| Compound | Space group | System | Theory | Remark | Result | experiment |
|---|---|---|---|---|---|---|
| orthorhombic Sc3CuZn2CdSi2 | Amm2 | - | GGA-PBEsol | - | density of electronic states g(E) within roughly 0.2 eV on either side of the Fermi level 0.304 states/eV per atom | - |
| monoclinic C3H9ClSi | P2_1/m | at 0.5 GPa | LDA | - | computed minimum direct band gap 5.612 eV | - |
| Hf3Zr2CrN6 | P2/m | - | r²SCAN | - | density of electronic states g(E) within roughly 0.4 eV on either side of the Fermi level 0.304 states/eV per atom; spin polarization ratio near the Fermi energy -2.98 %; maximum spin magnetic moment on a single atom 2.451 Bohr magnetons | - |
| tetragonal BaSr2Ti3O9 | P4/mmm | +3% biaxial strain in the (100) plane | rigid-ion Morse (force field) | - | strain energy E_s 14.83 meV/atom; average in-plane stress (σ_xx + σ_yy)/2 (tensile > 0) 6.164 GPa | - |
| orthorhombic ordered Zr0.25Ti1.75N | Amm2 | - | r²SCAN | - | volume per atom 12.8 Å3/atom | - |
| orthorhombic AsNO | I2_12_12_1 | - | r²SCAN | - | hole eff. mass (directional harmonic avg.) 2.204 mₑ; G_VRH 30.40 GPa; isotropic Young's modulus in the Voigt–Reuss–Hill (VRH) scheme 74.66 GPa; isotropic Poisson ratio (VRH) 0.228; longitudinal wave velocity of the polycrystalline aggregate 4.687 km s⁻¹ | - |
| NbSe | P-6m2 | on the lattice of NbS | HSE | - | density of electronic states g(E) within roughly 0.2 eV on either side of the Fermi level 0.440 states/eV per atom; ⟨v_F⟩ 7.232 10⁵ m/s | - |
| monoclinic PbSi4C5 | Cm | - | r²SCAN | - | volume per atom 11.6 Å3/atom | - |
| Ba3CaTe2Se2 | Pm | - | r²SCAN | - | computed bandgap 1.96 eV | - |
| tetragonal CsSrBr3 | P4/mbm | - | r²SCAN | - | volume per atom 41.3 Å3/atom | - |
| α-nitrogen (N) | - | at 2 GPa | SevenNet-l3i5+D3(BJ) (machine-learned potential) | - | volume per atom 17.4 Å3/atom | - |
| orthorhombic Lu2CuN3 | Immm | - | r²SCAN | - | volume per atom 11.8 Å3/atom | - |
| monoclinic PbBe2ZnSe4 | Pm | - | r²SCAN | - | hole eff. mass (directional harmonic avg.) 0.577 mₑ | - |
| cubic Ca3MgO | Pm-3m | - | HSE | - | enthalpy of formation -1.13 eV per atom | - |
| trigonal WSSe | P3m1 | +1.5% biaxial strain in the (0001) plane | GLLB-SC | - | computed bandgap 0.60 eV | WSSe (R3m): optical gap = 1.77 eV (film, 1 layer, 295 K, micro-photoluminescence peak) |
| triclinic ordered Al0.625Ga0.375P0.5As0.5 | P1 | -4.5% uniaxial strain along [100] | mBEEF | - | density of electronic states g(E) within roughly 0.4 eV on either side of the Fermi level 0.202 states/eV per atom | - |
| monoclinic HgN6 | P2_1/c | +1.5% biaxial strain in the (100) plane | rev-vdW-DF2 | doubtful | electron effective mass m* 7.77 mₑ | - |
| rhombohedral W7Co6 | R-3m | - | r2SCAN+SOC | - | density of electronic states g(E) within roughly 0.4 eV on either side of the Fermi level 0.815 states/eV per atom | - |
| monoclinic Cd2Pb3O8 | C2/m | - | LDA | doubtful: it includes the strain energy of another functional's geometry | enthalpy of formation -1.12 eV per atom | - |
| cubic CdPd2Ag | Fm-3m | - | AM05 | - | density of electronic states g(E) within roughly 0.2 eV on either side of the Fermi level 0.246 states/eV per atom; ⟨v_F⟩ 8.390 10⁵ m/s | - |
| ZnSiO3 | R3c | - | vdW-DF | doubtful: the cell may not be fully relaxed | lowest optical phonon frequency at Γ (imaginary shown as negative) -72.58 cm-1 | - |
| tetragonal HgMnSeTe | P-4m2 | - | PET-OMat-S (machine-learned potential) | not the ground state | elastic tensor component C44 17.62 GPa; isotropic Poisson ratio (VRH) 0.360; longitudinal wave velocity of the polycrystalline aggregate 3.017 km s⁻¹; v_t (polycrystal) 1.410 km s⁻¹; θ_D from elastic constants 150.7 K | - |
| rhombohedral Pb6CdSTe6 | R3m | - | PET-MAD-S 1.6 (machine-learned potential) | - | lowest optical phonon frequency at Γ (imaginary shown as negative) 21.07 cm-1 | - |
| Ca7Sb3O2 | I4/mmm | - | MACE-MPA-0 (machine-learned potential) | without LO-TO splitting | highest Γ-point phonon frequency 275 cm-1 | - |
| hexagonal Cs3Cl2Br | P-6m2 | -0.8% uniaxial strain along [0001] | GGA-PBEsol | - | average transverse strain 0.272 % | - |
| CoAu2Ga2 | P3m1 | - | r2SCAN+SOC | - | computed bandgap 0.00 eV | - |
| CsBiS2 | R3m | - | PET-OMat-S (machine-learned potential) | - | G_VRH 18.10 GPa; isotropic Young's modulus in the Voigt–Reuss–Hill (VRH) scheme 46.39 GPa; elastic tensor component C11 59.21 GPa; elastic tensor component C12 22.01 GPa; elastic tensor component C13 22.41 GPa; elastic tensor component C33 67.46 GPa | - |
| tetragonal Ru4PtGa5 | P4/mmm | - | SG4 | - | enthalpy of formation -0.40 eV per atom | - |
| trigonal NaLiZnS2 | P3m1 | -0.75% biaxial strain in the (0001) plane | GGA-PBEsol | - | volume per atom 17.7 Å3/atom | - |
| Pb2Cd2BeSe5 | Cm | - | r²SCAN | - | volume per atom 28.7 Å3/atom | - |
| cubic In3AlO | Pm-3m | - | RPA@r2SCAN | doubtful: it includes the strain energy of another functional's geometry | enthalpy of formation -0.13 eV per atom | - |
| rhombohedral LiNCO | R3m | - | LDA | - | computed minimum direct band gap 4.734 eV | - |